Computed values

1. Nb3W2Mo2 in R-3m: PBEsol (remark: without LO-TO splitting) maximum zone-center phonon frequency (no LO-TO splitting) 256 cm⁻¹
2. trigonal La2Ni3 in P-3m1: PBEsol formation enthalpy -0.21 eV per atom
3. monoclinic NiIrPt4Al8 in P2/m: PBEsol (remark: without LO-TO splitting) maximum zone-center phonon frequency (no LO-TO splitting) 404 cm⁻¹
4. rhombohedral La5SeP4 in R-3m: r2SCAN formation enthalpy -1.96 eV per atom
5. monoclinic Pt2FeNi2Si2 in C2/m, magnetic ordering: 120° spiral: LDA (remark: doubtful) relative energy ΔE (FM start = 0) 19.90 meV per Fe atom
6. trigonal GeMn2F6 in P-31m: r2SCAN formation enthalpy -2.59 eV per atom
7. monoclinic La2Pd2Cu in C2/m: r2SCAN electronic DOS in a window of about ±0.2 eV centered on the Fermi energy 0.642 states/eV per atom
8. tetragonal BaScSnF in P4/nmm: SevenNet-0 (machine-learned potential) (remark: doubtful: it relaxed to a cell whose proportions differ from the given one's by over 8%) softest optical mode frequency at q = 0 (negative if unstable) 57.93 cm⁻¹
9. NiAs-type MgS in P63/mmc: MS1 cell volume per atom 17.7 Å³/atom [lab value: MgS (Fm-3m): volume 17.61 Å³/atom (diffraction)]
10. orthorhombic Sc4TiSe3 in Cmmm: MVS (remark: not the ground state) magnetic moment per atom 0.54 μB per atom
11. B2 PdIn, (111) biaxial strain, ε = +3%: mTASK electronic DOS in a window of about ±0.2 eV centered on the Fermi energy 0.322 states/eV per atom
12. orthorhombic K4AuI2Cl in Cmmm: BEEF-vdW (remark: doubtful: it includes the strain energy of another functional's geometry) total-energy difference E − E(ordered P-1) 4.524 meV/atom
13. orthorhombic Bi2Se3, -0.75% strain applied along the [010] axis: r2SCAN0 theoretical electronic band gap 2.37 eV [lab value: unstrained Bi2Se3 (tetradymite, R-3m): band gap 0.27 eV (298 K)]
14. monoclinic VSn2S4Se2 in Cm, ↑↓↑↓ spin stacking of (001) planes: rVV10 cell volume per atom 23.6 Å³/atom
15. monoclinic Si7C in Pm: PBEsol electronic DOS in a window of about ±0.2 eV centered on the Fermi energy 0.094 states/eV per atom
16. monoclinic Ga3Al2N2Sb3 in Cm, same cell size and shape as Ga3Al2N2As3: TASK theoretical electronic band gap 0.00 eV
17. monoclinic CoRuCu10 in Pm: HSE06 (remark: doubtful: it includes the strain energy of another functional's geometry) total-energy difference E − E(ordered Cm) -7.153 meV/atom
18. trigonal AlB2N2P in P3m1, under 6 GPa: PBEsol cell volume per atom 9.2 Å³/atom
19. monoclinic La4OsRhFe2Si8 in Cm, (001) biaxial strain, ε = +1%: PBEsol electronic DOS in a window of about ±0.4 eV centered on the Fermi energy 0.541 states/eV per atom, strain-induced change in total energy 2.623 meV/atom, half-trace of the in-plane stress tensor (compression negative) 2.439 GPa
20. MoPt2 in Immm, +2% biaxial strain in the (010) plane: LDA electronic DOS in a window of about ±0.2 eV centered on the Fermi energy 0.624 states/eV per atom, mean Fermi velocity ⟨vF⟩ 5.063 10⁵ m/s
21. Sb2S2Se in Immm: MS-B86bl theoretical electronic band gap 0.00 eV [lab value: Sb2S2Se (alloy, Pnma): band gap 1.42 eV (film, optical transmission)]
22. monoclinic ordered In0.6Al0.4P in C2/m, under biaxial strain of +2.4% in the (001) plane, other dimensions fixed: PET-OMat-S (machine-learned potential) strain-induced change in total energy 11.99 meV/atom, half-trace of the in-plane stress tensor (compression negative) 3.887 GPa
23. tetragonal Pd4Au5 in I4/mmm: SevenNet-0 (machine-learned potential) formation enthalpy -0.09 eV per atom
24. MgCdY6In4 in P4/mmm: HSE06 cell volume per atom 26.5 Å³/atom
25. NaAgGaAlO4 in I-4, I-4 order with 100% unlike pairs: HSE06 theoretical electronic band gap 2.85 eV
26. HfNi2Si2 in I4/mmm: HSE06 theoretical electronic band gap 0.00 eV
27. orthorhombic Pb3O4 in Pbam, (001) biaxial strain, ε = -0.5%: optB88-vdW electron effective mass m* 0.51 m₀
28. Hf3Ni3Ge2Si in P-62m: PET-OMat-S (machine-learned potential) formation enthalpy -0.71 eV per atom
29. Fe3Ni5 in P4/mmm: r2SCAN magnetic moment per atom 1.49 μB per atom
30. Zr2Mo3WO16 in P1, +1% biaxial strain in the (001) plane: HSEsol theoretical electronic band gap 4.35 eV
31. orthorhombic Ti5Cd3 in Cmmm: PET-OMat-S (machine-learned potential) isotropic shear modulus μ (Hill approximation) 35.60 GPa, modulus of elasticity (Hill average) 94.19 GPa, ν (Hill average) 0.323, longitudinal wave velocity of the polycrystalline aggregate 4.587 km s⁻¹, transverse sound velocity vt of the polycrystalline aggregate 2.346 km s⁻¹, Debye characteristic temperature from elastic data 295.8 K
32. tetragonal AgMnAuAsTe4 in I-4: AM05 magnetic moment per atom 0.50 μB per atom